{"compound": "Eu1 Ga2 Se4", "space_group": "Fddd", "method": "revPBE", "lattice constant a [Å]": 13.048, "lattice parameter b [Å]": 21.810, "c lattice constant [Å]": 22.204, "lab value": "a = 12.736, b = 21.336, c = 21.579 Å (diffraction, on the paper's own axes)"}